DFT results

[DFT-r2SCAN] PtRb₂F₆ (space group P-3m1, trigonal): computed band gap = 3.24 eV
[r²SCAN+U] Ni₅F₁₂ (space group C2/m, monoclinic): computed band gap = 0.00 eV
[DFT-HSE06] TaAgO₃ (space group Pnma, orthorhombic): computed band gap = 3.43 eV
[DFT-HSE06] K₂SrS₂O₈ (space group R-3m, rhombohedral): computed band gap = 7.92 eV
[DFT-r2SCAN] CuYGe (space group P-6m2, hexagonal): computed band gap = 0.00 eV
[DFT-PBE] MoCuRb₂F₆ (space group Fm-3m, cubic): computed band gap = 1.48 eV
[DFT-HSE06] ThSO₄F₂ (space group P4/n, tetragonal): computed band gap = 7.21 eV
[DFT-HSE06] Lu₂NbO₆H (space group P1, triclinic): computed band gap = 5.36 eV
[DFT-HSE06] Cd₂CuCsSe₃ (space group Ama2, orthorhombic): computed band gap = 0.73 eV
[DFT-HSE06] antiperovskite AuRb₃O: computed band gap = 1.03 eV
[r²SCAN+U] V₂MgO₄ (space group Imma, orthorhombic): computed band gap = 1.21 eV
[DFT-HSE06] Ti₂BaN₂Se₂ (space group Immm, orthorhombic): computed band gap = 0.78 eV
[r²SCAN+U] Fe₃MgO₆ (space group R3, rhombohedral): computed band gap = 0.00 eV
[DFT-HSE06] DyLiTe₂ (space group P2/m, monoclinic) (remark: 4f levels left out): computed band gap = 1.69 eV
[r²SCANh] LiNbO3-type ZnPbO₃ (space group R3c, rhombohedral): computed band gap = 1.05 eV
[HSE06+D3] NiMgO₂ (space group P4/mmm, tetragonal): computed band gap = 4.78 eV
[r²SCAN+U] vacancy-ordered double perovskite Cs2PbCl6 (space group Fm-3m): computed band gap = 1.73 eV
[DD-r²SCANH with spin-orbit coupling] CaGeF6 (space group P-31c): computed band gap = 13.15 eV
[DFT-HSE06] NbSiBr₇Cl (space group C2/m, monoclinic): computed band gap = 1.97 eV
[DFT-r2SCAN] ordered CrSe₀.₇₅S₀.₂₅ (space group P2, monoclinic): computed band gap = 0.11 eV
[r²SCAN+rVV10] Ti₃CrRbO₈ (space group P1, triclinic): computed band gap = 1.60 eV
[DFT-HSE06] SnBaAg₂Se₄ (space group I222, orthorhombic): computed band gap = 0.96 eV [measured: band gap 1.42 eV (298 K, diffuse reflectance)]
[DFT-HSE06] PdHgF₄ (space group P4/mbm, tetragonal): computed band gap = 1.96 eV
[DFT-HSE06] AlHo₇Ba₁₂O₂₄ (space group R-3, rhombohedral) (remark: 4f levels left out): computed band gap = 4.95 eV